First-principles data

We ran DFT-HSE06 on wurtzite AlN ([0001]–[1-100] shear strain: +2.25%) and found that its calculated band gap is 5.68 eV. Measurements on unstrained AlN (hexagonal, P63mc) find a band gap of 6.28 eV (0 K).
We ran DFT-PBE on Ga4BAs5 (space group R3m) and found that its energy of formation is -0.15 eV per atom.
We ran GFN1-xTB (tight binding) on In2Al5P7 (space group R3m) (remark: without LO-TO splitting) and found that its top optical phonon is 407 cm⁻¹.
We ran DFT-PBE on copper zinc sulfide (CuZnS2) (space group P3m1) ((0001)-plane biaxial strain: +1%) and found that its volume is 19.3 Å³ per atom.
We ran DFT-PBEsol on sodium lanthanum lead oxide (NaLaPb2O6) (space group I-42m) and found that its volume is 14.4 Å³ per atom.
We ran DFT-r2SCAN on ScAlNb2O8 (space group C222) (+3.6% biaxial strain in the (010) plane) and found that its mean in-plane stress, positive in tension is 11.14 GPa.
We ran PBE+U on strontium manganese nickel oxide (Sr3MnNiO6) (space group C2/c) and found that its net moment is 0.46 μB per atom.
We ran DFT-PBEsol on C15 TiCo2 (space group Fd-3m) and found that its lowest optical phonon at the zone centre (negative if imaginary) is -31.60 cm⁻¹.
When sodium manganese chloride (Na2MnCl4) (space group Pbam) (-1.5% strain applied along the [001] axis) is calculated with DFT-PBE, the volume is 23.1 Å³ per atom. Experimentally, unstrained Na2MnCl4 (Pbam) has a volume of 22.66 Å³/atom (diffraction).
We ran DFT-PBEsol on ordered In0.5Al0.5N (space group P3m1) ([0001] axis strained by +1.5%, remaining dimensions unchanged) and found that its energy relative to the unstrained cell is 2.751 meV/atom and its uniaxial stress, positive in tension is 4.884 GPa.
We ran DFT-PBE on indium gallium aluminum oxide (In2GaAlO6) (space group R3) and found that its calculated smallest direct gap is 2.094 eV.
When zinc-blende CuBr ((111)-plane biaxial strain: -1%) is calculated with DFT-r2SCAN (remark: without LO-TO splitting), the top optical phonon is 139 cm⁻¹. Measurements on unstrained CuBr (F-43m) find a highest zone-centre phonon of 135 cm⁻¹ (77 K, inelastic neutron scattering).
When BeSeO4 (space group I-4) (lattice parameters set to BeSO4 values) is calculated with DFT-PBEsol, the static permittivity is 5.1.
We ran SevenNet-l3i5 (machine-learned potential) on ordered Hf1.5Zr0.5N (space group Imma) and found that its bulk modulus is 176 GPa.
We ran GW (G₀W₀@PBE) on orthorhombic GeS and found that its calculated band gap is 1.43 eV. Experimentally, it has a band gap of 1.8 eV (orthorhombic).
When the Zr-V-Ni compound Zr9V4Ni (space group P63/mmc) is calculated with DFT-PBE, the largest spin moment on one atom is 0.000 μB.
When rubidium silver iodide (RbAgI2) (space group P-3m1) (under 2 GPa) is calculated with PET-MAD-S 1.6 (machine-learned potential), the volume is 34.4 Å³ per atom.
We ran DFT-r2SCAN on D019 Al3Y ((0001)-plane biaxial strain: -1.2%) and found that its lowest optical phonon at the zone centre (negative if imaginary) is 136.3 cm⁻¹.
We ran DFT (LDA) on lanthanum scandium aluminum oxide (La2ScAlO6) (space group P4/mmm) (under 4.5 GPa) and found that its volume is 11.4 Å³ per atom.
We ran SevenNet-0 (machine-learned potential) on titanium vanadium oxide (TiVO3) (space group R-3) (remark: not the ground state) and found that its volume is 10.9 Å³ per atom.
When ScYAl2N4 (space group P2/m) (-3% biaxial strain in the (010) plane) is calculated with DFT-PBEsol, the volume is 10.1 Å³ per atom.
When GeBiInSe4 (space group I-4m2) is calculated with MACE-MPA-0 (machine-learned potential), the volume is 26.7 Å³ per atom.
When copper zinc oxide (CuZn3O4) (space group Cm) is calculated with DFT-PBEsol, the density of states within about 0.2 eV of the Fermi level is 0.510 states/eV per atom.
We ran PW91 on TiNb3Co4 (space group P4/mmm) (+2% biaxial strain in the (001) plane, other dimensions held) and found that its density of states within about 0.2 eV of the Fermi level is 0.880 states/eV per atom, its spin polarisation near the Fermi level is 42.76 % and its largest spin moment on one atom is 1.372 μB.
When niobium oxide (NbO) (space group Pm-3m) ((001)-plane biaxial strain: -2%) is calculated with DFT-PBE, the density of states within about 0.2 eV of the Fermi level is 0.396 states/eV per atom, the energy relative to the unstrained cell is 20.76 meV/atom and the mean in-plane stress, positive in tension is -13.25 GPa.
When ordered SnS1.25Se0.75 (space group Cm) (-1.6% strain applied along the [100] axis) is calculated with DFT-PBEsol, the volume is 24.2 Å³ per atom.
When MoW2GeSi5 (space group Cm) ((100)-plane biaxial strain: +2%) is calculated with DFT-r2SCAN, the volume is 14.2 Å³ per atom.
When KAsTe2 (space group P4/mbm) is calculated with PET-MAD-S 1.6 (machine-learned potential), the energy of formation is -0.33 eV per atom.
We ran Stillinger-Weber (force field) on ordered Hg0.8Cd0.2Te (space group Imm2) and found that its bulk modulus is 42 GPa.
We ran DFT (LDA) on In2CS (space group R3m) ((0001)-plane biaxial strain: +2%) and found that its calculated band gap is 0.00 eV.
We ran DFT (LDA) on wurtzite-derived ZnSiN2 (-2% strain applied along the [001] axis) and found that its calculated smallest direct gap is 3.974 eV.
We ran DFT-PBEsol on Hf2N2O (space group P2) and found that its energy relative to the P2/c order is 2.283 meV/atom.